| compound | symmetry | system | theory | remark | result | experimental value |
|---|---|---|---|---|---|---|
| Ag2ZnSnO4 | C2/m | - | LDA | doubtful: it includes the strain energy of another functional's geometry | energy of formation -1.14 eV/atom | - |
| In2SeS | R3m, No. 160 | free-standing 2D crystal, 3 layers thick | PBE+D3 | - | theoretical band gap 0.90 eV | - |
| HfO2 | Pca2_1, No. 29 | (100) surface, 10.4 Å thin film | PBE | - | theoretical band gap 4.14 eV | bulk HfO2 (P21/c): band gap 5.9 eV |
| wurtzite BeO | - | (11-20) surface, 13.5 Å thin film | PBEsol | - | electron affinity 1.24 eV | BeO (P63mc): electron affinity 1.5 eV |